crystal & system & expt. & method & atomic volume [Å^3/atom] \\
\hline
low-temperature orthorhombic lanthanum copper oxide & ε_[010] = -1.5%, uniaxial & unstrained La2CuO4 (Cmce): volume = 13.58 Å³/atom (diffraction) & PBEsol & 13.3 \\